Calculated properties

r2SCAN+rVV10 predicts that PbS2O8 in C2/m (remark: doubtful: two programs disagree under rev-vdW-DF2) has a lattice constant b of 6.087 Å. r2SCAN+rVV10 predicts that BaSnO2 in Pmmn has a lattice constant b of 6.402 Å, a lattice constant c of 7.525 Å, a density of 5.053 g/cm³ and a mean distance to the nearest neighbour of 2.150 Å. r2SCAN+D3(BJ) gives HBr phase III in Cmc2$_{1}$, No. 36 (+2.4% biaxial strain in the (001) plane) a lattice constant b of 5.370 Å, a density of 2.968 g/cm³, a mean distance to the nearest neighbour of 1.450 Å, a shortest distance from Br to its first shell of neighbours of 1.450 Å, a longest distance from Br to its first shell of neighbours of 1.450 Å and a strain normal to the (001) plane of -1.703 %. In the lab, HBr (Cmc21) shows a = 6.12, b = 5.44, c = 5.614 Å (diffraction, on the paper's own axes). In the lab, unstrained HBr (cubic, Fm-3m) shows a density of 2.78 g/cm³ (100 K). r2SCAN+D3(BJ) predicts that monoclinic C$_{32}$H$_{16}$O$_{6}$ in P2$_{1}$/c, No. 14 (remark: doubtful: two programs disagree under rVV10) has a lattice constant b of 7.140 Å.